First-principles data

With PET-OMAD-S (machine-learned potential), we obtain for In₂AlAs₃ (I-4m2) (remark: without LO-TO splitting) a highest Γ-point phonon frequency of 338 cm-1. In the lab, SnO2 (P42/mnm) shows a volume of 11.92 Å³/atom (diffraction). With MACE-MPA-0+D3(BJ) (machine-learned potential), we obtain for SnO₂ (P3₂21) an average volume per atom of 16 Å³ per atom. With GW (G0W0@LDA), we obtain for Na₃Cl₂I (P-3m1) ((0001)-plane biaxial strain: +2.4%) a theoretical energy gap of 5.2 eV. With PBEsol+D3, we obtain for InAlSb2 (R3m) an average volume per atom of 32 Å³ per atom. With GGA-PBEsol, we obtain for SnFeGe (Ima2) (AFM, alternating (110) planes) a magnetic moment per atom of 0.0 μB/atom. With vdW-DF-cx, we obtain for WVO₄ (P2₁/c) (ferromagnetic) (remark: doubtful) a lowest ω_opt(Γ) (< 0 if imaginary) of -177.8 cm-1. With SevenNet-0 (machine-learned potential), we obtain for MoCo9 (P-6m2) (-1.6% biaxial strain in the (0001) plane) an average volume per atom of 11 Å³ per atom. With HSE06@PBE, we obtain for alpha-ZnCl₂ a theoretical energy gap of 5.4 eV. Calculations on Sn₂Ge₅Pb (R3m) with r2SCAN+rVV10 yield an average DOS within approximately ±0.2 eV of the Fermi level of 0.142 states/eV per atom. With GGA-PBEsol, we obtain for an atomically thin sheet of WTe₂ (both in-plane lattice constants changed by +1%) an E_vac − E_VBM of 4.8 eV. With rev-vdW-DF2, we obtain for InGa₂As₃ (Imm2) ((010)-plane biaxial strain: +1%) an average volume per atom of 26 Å³ per atom. With GGA-PBEsol, we obtain for TiHf₂NbC₄ (C2/m) ((100)-plane biaxial strain: +1.6%) an average volume per atom of 12 Å³ per atom. With GGA-PBEsol, we obtain for Ag4PdNiSn2 (Pm) an average DOS within approximately ±0.2 eV of the Fermi level of 0.411 states/eV per atom. Calculations on Na₂AgBiSb₂ (P-4m2) with PET-MAD-S 1.6 (machine-learned potential) (remark: doubtful: it relaxed to a cell whose proportions differ from the given one's by over 8%; without LO-TO splitting) yield a highest Γ-point phonon frequency of 146 cm-1. Calculations on ordered Si₀.₅Ge₀.₅ (Pmma) ((010)-plane biaxial strain: -2%) with rSCAN yield a lowest ω_opt(Γ) (< 0 if imaginary) of 103.8 cm-1. With GLLB-SC, we obtain for GeSi3 (P3m1) (-1.2% biaxial strain in the (0001) plane) a directional harmonic mean hole mass ⟨1/m_h*⟩⁻¹ of 0.233 mₑ.